Simulation summary

LDA predicts that monoclinic Te [C2/m] (remark: doubtful: the k-mesh, or the interpolation on it, may be too coarse) has a near-Fermi-level density of states (DOS, window half-width ≈ 0.2 eV) of 0.362 states/eV per atom.
GFN1-xTB (tight binding) gives monoclinic AlGa3O6 [Cm] (uniaxially strained by +1% along [001]) an E_strain of 0.591 meV/atom and an axial stress under uniaxial loading (tensile positive) of 1.723 GPa.
PET-OMAD-S+D3(BJ) (machine-learned potential) gives orthorhombic Cs2Pt3S2Se2 [Fmm2] ((001) biaxial strain, ε = +2%) a V/N of 26 A^3/atom.
PBEsol predicts that Al3In2P3Sb2 [Cm] has a mean distance d_avg of the 4 nearest atoms from the P site of 2.491 Å.
WC predicts that tetragonal WSi2 (uniaxially strained by -1.5% along [100]) has a calculated band gap of 0.0 eV. In the lab, WSi2 (hexagonal, P6222) shows a band gap of 0.4 eV (film, thermal gap from intrinsic region above 800 K, metastable phase, sheet resistivity vs temperature).
PBEsol predicts that trigonal TaNbWC3 [P3m1] (uniaxial ε_[0001] = -2.25%, ε⊥ = 0) has a near-Fermi-level density of states (DOS, window half-width ≈ 0.2 eV) of 0.370 states/eV per atom, an E_strain of 10.44 meV/atom and an axial stress under uniaxial loading (tensile positive) of -13.43 GPa.
PBEsol predicts that tetragonal TaNbRu2 [P4/mmm] ((001) biaxial strain, ε = +0.75%) has a lattice parameter along the a axis of 3.054 Å, a c-axis lattice parameter of 6.708 Å, a density of 12.64 g/cm^3, a mean nearest-neighbour distance of 2.701 Å, a shortest Ta–neighbor distance in the first coordination shell of 2.668 Å and a largest Ta–ligand distance in the first coordination shell of 2.668 Å.
PBE gives rhombohedral Hf4TiCN4 [R3m] a lattice parameter along the a axis of 3.192 Å, a c-axis lattice parameter of 38.92 Å, a density of 12.04 g/cm^3, a mean nearest-neighbour distance of 2.235 Å, a shortest C–neighbor distance in the first coordination shell of 2.188 Å and a largest C–ligand distance in the first coordination shell of 2.249 Å.
HSE06@PBE gives rhombohedral SnPbSTe [R3m] a calculated direct band gap of 0.426 eV.
LDA predicts that tetragonal YGa2AlN4 [P-42m] has an electron band mass of 0.22 mₑ.
PBE predicts that LiAsF6 [R-3] (-1% uniaxial strain along [11-20]) has a calculated band gap of 5.1 eV.
PET-MAD-S 1.6 (machine-learned potential) predicts that monoclinic CdSb2 [P21/m] (remark: without LO-TO splitting) has a highest phonon wavenumber at q = 0 (without LO–TO splitting) of 149 cm^-1.
HSE06@PBE gives WMoSe3Te [P3m1] (-4.5% uniaxial strain along [1-100], other dimensions held) a calculated band gap of 1.1 eV.
PBEsol gives rhombohedral CrFeCo4Ge2 [R-3m] ((0001) biaxial strain, ε = -1%) a net magnetic moment μ of 1.2 μ_B/atom.
PBE predicts that Ruddlesden–Popper Li2SrNb2O7 [Cmcm] has a lattice parameter along the a axis of 18.24 Å, a b-axis lattice constant of 5.633 Å, a c-axis lattice parameter of 5.622 Å, a density of 4.592 g/cm^3, a mean nearest-neighbour distance of 2.017 Å and a shortest O–neighbor distance in the first coordination shell of 1.869 Å. In experiments on it, a = 18.007, b = 5.598, c = 5.592 Å (diffraction, on the paper's own axes).
r²SCAN gives cubic Ba2TiSnO6 [Fm-3m] (at p = 9 GPa) a V/N of 13 A^3/atom.